Calculated properties

Task: estimate the PBEsol+DMFT result for NaFeP [P4/nmm] (at 1.5 GPa).
Answer: largest paramagnetic-state d-shell local moment at long times 0.207 μ_B, largest instantaneous d-electron local moment 1.712 μ_B and ratio of the quasiparticle effective mass to the band mass 1.384

Task: estimate the r²SCAN result for Hf2GaRbO6 [P4/mmm, no. 123] (+4.5% (110) biaxial strain) (remark: doubtful).
Answer: harmonic mean of the directional hole effective masses 1.993 mₑ

Task: estimate the HSE06 result for K2UBr6 [Fm-3m] (remark: doubtful).
Answer: calculated energy gap 0.00 eV

Q: What does PBEsol give for Hf (hafnium metal) [R-3m, no. 166]?
A: The density of states N(E) averaged over approximately EF ± 0.2 eV is 1.025 states/eV per atom and the Fermi-surface average of vF is 3.707 10⁵ m/s.

Task: estimate the PET-OMAD-S+D3(BJ) (machine-learned potential) result for C4H6Cl10Si4 [P-1, no. 2] (under an applied pressure of 4 GPa).
Answer: mean atomic volume 14.6 A^3/atom
Experimentally, C4H6Cl10Si4 (P-1) at ambient pressure has a volume of 18.94 Å³/atom (293 K, diffraction).

Task: estimate the r²SCAN result for CsB3S5 [P1, no. 1] (uniaxial strain ∥ [100]: +3%, transverse dimensions constant).
Answer: harmonic mean of the directional hole effective masses 2.301 mₑ, total energy per atom referenced to zero strain 3.912 meV per atom and stress along the uniaxial loading direction (positive for tension) 1.814 GPa

Q: What does PBEsol give for RhLi2K2O4 [C2/m, no. 12]?
A: The net magnetization is 0.11 μB/atom.

Q: What does PBEsol give for AlFe7 [I4/mmm, no. 139] (+2.4% (001) biaxial strain)?
A: The mean atomic volume is 11.3 A^3/atom.

Q: What does HSE06 give for Mg4La4CdHg3In4 [P-43m]?
A: The bulk modulus B is 50 GPa.

Task: estimate the r²SCAN result for Li8Si [I4/mmm, no. 139].
Answer: E_f -0.10 eV/atom

Q: What does r²SCAN give for Zn4AuCdBa2 [Pm, no. 6] (lattice fixed to that of Ca2CdAuZn4)?
A: The mean distance to the closest neighbouring atom is 2.683 Å and the mean Ba-site bond distance (CN = 17) is 3.348 Å.

Task: estimate the PBEsol result for Zn5PbS6 [P3m1, no. 156].
Answer: E_f -0.69 eV/atom

Task: estimate the r²SCAN result for PbAg4GeSe2Te4 [Cm, no. 8].
Answer: density of states N(E) averaged over approximately EF ± 0.4 eV 0.452 states/eV per atom

Q: What does HSE06 give for SnThSe3 [P21/m, no. 11]?
A: The mean atomic volume is 28.3 A^3/atom.

Task: estimate the LDA result for Ti3GeO [Pm-3m] (on the lattice of Ti3PbO).
Answer: net magnetization 0.19 μB/atom

Q: What does r2SCAN+rVV10 give for NbTa4CrB6 [P2/m, no. 10]?
A: The E_f is -0.54 eV/atom.

Task: estimate the rev-vdW-DF2 result for Pt2HfS2Se4 [P3m1, no. 156] (under an applied pressure of 1.5 GPa).
Answer: density of states N(E) averaged over approximately EF ± 0.2 eV 0.116 states/eV per atom

Task: estimate the r2SCAN+rVV10 result for SrNi3O4 [Cmmm].
Answer: net magnetization 0.25 μB/atom

Q: What does r²SCAN give for Nb6CoPt [Pm-3]?
A: The mean atomic volume is 16.8 A^3/atom.

Q: What does HSEsol give for IrBa4O6 [R-3c, no. 167]?
A: The calculated energy gap is 1.09 eV.

Task: estimate the r²SCAN result for Zr3Pd [Pm-3n].
Answer: density of states N(E) averaged over approximately EF ± 0.2 eV 1.162 states/eV per atom, modulus of rigidity (Hill average) 23.26 GPa, E_VRH 65.52 GPa, C11 190.7 GPa, C12 83.77 GPa and C44 12.29 GPa

Q: What does rev-vdW-DF2 give for Bi4Cu2Ba [Cmmm, no. 65]?
A: The mean atomic volume is 28.1 A^3/atom.

Q: What does v2-sregTM give for SnCu2Te3 [Imm2, no. 44]?
A: The density of states N(E) averaged over approximately EF ± 0.2 eV is 0.103 states/eV per atom.

Task: estimate the AM05+SOC result for AlCo2Hf [P4/mmm, no. 123].
Answer: net magnetization 0.00 μB/atom
Experiment gives AlCo2Hf (Fm-3m) a saturation moment per atom of 0.205 μB.